First-principles data

r²SCAN+U gives NdCrO3 (Pnma) (remark: 4f levels left out) a theoretical band gap of 2.95 eV. Experimentally, it has an optical gap of 3.1 eV (at room temperature, from a Tauc plot of absorption, on a polycrystal).

PBE gives Ga2MgSm2 (P4/mbm) (remark: 4f levels left out) a theoretical band gap of 0.00 eV.

r²SCAN+rVV10 predicts that O6TeTmV (P-421m) (remark: 4f levels left out) has a theoretical band gap of 3.09 eV.

r2SCAN predicts that As2Cr2La2O3 (I4/mmm) has a theoretical band gap of 0.23 eV.

DD-r²SCANH with spin-orbit coupling gives Ag2NaO4P (I-42m) a theoretical band gap of 4.05 eV.

HSE06 predicts that Ce3N4 (R-3m) has a theoretical band gap of 2.08 eV.

HSE06 gives ErLiS2 (R-3m) (remark: 4f levels left out) a theoretical band gap of 2.76 eV.

r2SCAN predicts that B4C2Lu2O12 (P-1) has a theoretical band gap of 4.06 eV.

HSE06+D3 gives ordered Zr0.5Ti0.5S2 (P2/m) a theoretical band gap of 0.72 eV.

HSE06 predicts that MgZnS2 (Pna21) has a theoretical band gap of 4.03 eV.

HSE06 gives Hg2ITe (C2/c) a theoretical band gap of 1.57 eV.

HSE06 predicts that I2Li2O8 (P1) has a theoretical band gap of 3.62 eV.

r2SCAN gives S4SnSr2 (Ama2) a theoretical band gap of 3.05 eV.

r²SCAN+rVV10 predicts that CaCdH4O4 (Pm) has a theoretical band gap of 3.34 eV.

HSE06 gives F5GeH3O (P21) a theoretical band gap of 7.89 eV.

r2SCAN predicts that TlYSe2 (R-3m) has a theoretical band gap of 1.58 eV.

r2SCAN gives CuF3 (Pm-3m) a theoretical band gap of 1.27 eV.

r2SCAN predicts that orthorhombic LiMgN has a theoretical band gap of 2.96 eV. As measured, LiMgN (alloy, Fm-3m) has a band gap of 3.3 eV.

evGW0 gives BaNaP (P-62m) a theoretical band gap of 1.91 eV.

HSE06 predicts that AlH3K (R-3m) has a theoretical band gap of 4.08 eV.

PBEsol gives GeIrLi (P4/nmm) a theoretical band gap of 0.00 eV.

r2SCAN predicts that β-NaFeO2-type GaLiSe2 has a theoretical band gap of 2.73 eV. Experiment gives it a band gap of 3.13 eV (295 K, optical transmittance).

r2SCAN predicts that BaRuO4 (I-42m) has a theoretical band gap of 1.17 eV.

HSE06 gives Cl6Cs2Re (Fm-3m) a theoretical band gap of 2.96 eV.